Q: What does rev-vdW-DF2 give for rhombohedral C (R$\bar{3}$m, no. 166) ((0001) in-plane biaxial strain of +0.8%)?
A: The mean atomic volume is 9.2 A^3/atom.
In the lab, unstrained C (Fd-3m) shows a volume of 5.67 Å³/atom (293 K, diffraction).